First-principles data

Within rigid-ion Morse (force field), SrCaO2 [R-3m] is found to have a bulk elastic modulus of 95 GPa.
Within r2SCAN, Sc2SnSe4 [C2/m] is found to have a mass per unit volume of 4.686 g/cc, an average nearest-neighbour interatomic distance of 2.717 Å, an a-axis length of 15.37 Å, a unit-cell edge length b of 3.937 Å, a unit cell dimension c of 6.744 Å and a β angle of the conventional unit cell of 114.3 degrees.
Within AM05, Mg2TiAl [P4/mmm] (constrained to the Mg2TiSn lattice) is found to have a theoretical band gap of 0.00 eV.
Within MACE-MPA-0 (machine-learned potential), Mg6GeO8 [Fm-3m] is found to have a longitudinal wave speed cL in a polycrystal of 8.284 km/s, a transverse sound velocity vt of the polycrystalline aggregate of 5.020 km/s and a Debye temperature from elastic constants of 761.7 K.
ReNb2S2Se4 [P3m1] was studied in r2SCAN+rVV10, where its mean atomic volume equals 20.7 Å³ per atom.
Rb2PtS2 [Immm] (constrained to the K2PtS2 lattice) was studied in PBEsol, where its total (electronic + ionic) dielectric constant equals 8.2.
3R-WS2 [R3m] (+2.25% [11-20]/[0001] shear strain) was studied in HSE06+D3 (remark: without LO-TO splitting), where its highest optical phonon frequency at Γ equals 457 cm-1. In the lab, unstrained WS2 (P63/mmc) shows a highest zone-centre phonon of 438.3 cm⁻¹ (powder, 300 K, infrared reflectance).
Within PBEsol, HfPtNiCu [F-43m] is found to have a near-Fermi-level density of states (DOS, window half-width ≈ 0.2 eV) of 0.589 states/eV per atom and an average vF of 5.187 10⁵ m/s.
Within r2SCAN+D3(BJ), SiAsH [P3m1] (constrained to the SiPH lattice) is found to have a theoretical minimum direct band gap of 3.655 eV.
Within PBEsol, YRu2B2 [I4/mmm] is found to have an elastic stiffness c33 of 178.3 GPa, an elastic stiffness c44 of 27.29 GPa, a ν_VRH of 0.225, a longitudinal wave speed cL in a polycrystal of 4.465 km/s, a transverse sound velocity vt of the polycrystalline aggregate of 2.661 km/s and a Debye temperature from elastic constants of 361.4 K.
Within r2SCAN, Mg6IrRh2Cu3 [C2/m] (remark: without LO-TO splitting) is found to have a highest optical phonon frequency at Γ of 336 cm-1.
Within BEEF-vdW, Ti3Co2Ga3 [P-62m] is found to have a near-Fermi-level density of states (DOS, window half-width ≈ 0.2 eV) of 0.551 states/eV per atom.